Simulation summary

compound & symmetry & case & functional & remark & calculated band gap [eV] & observed \\
\hline
HgSc2Se4 & P-42m & - & GGA-PBEsol & - & 0.94 & - \\
Ba2SrLa4O9 & R3 & - & DD-RSH-CAM & - & 5.85 & - \\
ordered Ge$_{0.875}$Si$_{0.125}$ & Cm & +2.25% [100]/[010] shear strain & GGA-PBEsol & doubtful: the gap is so narrow that the bands may be crossed or inverted & 0.10 & - \\
MoCl$_6$ & P$\bar{3}$1m & under 1.5 GPa pressure & LDA (VWN) & - & 0.88 & - \\
ordered HgSe$_{0.75}$S$_{0.25}$ & Amm2 & - & HSE & - & 0.00 & - \\
BiSbOS$_2$ & P4/nmm & (001) in-plane biaxial strain of +3% & LDA & - & 0.23 & - \\
Ti4C & Pm-3m & - & HSE & - & 0.00 & - \\
rhombohedral potassium metaniobate & R3m & (11$\bar{2}$0) in-plane biaxial strain of +2.4% & MS0 & - & 3.16 & - \\
Mg$_3$Zn$_3$SSe$_2$Te$_3$ & Pm & - & PBEsol0 & - & 2.83 & - \\
CsNaS & P6$_3$/mmc & - & LDA & - & 2.13 & - \\
TaV2SiC4 & P3m1 & +1% biaxial strain in the (10-10) plane & HISS & - & 0.00 & - \\
hexagonal diamond elemental silicon & - & - & GW (G₀W₀@r²SCAN) & - & 1.04 & band gap 1.2 eV (4-layer polytype, optical transmission) \\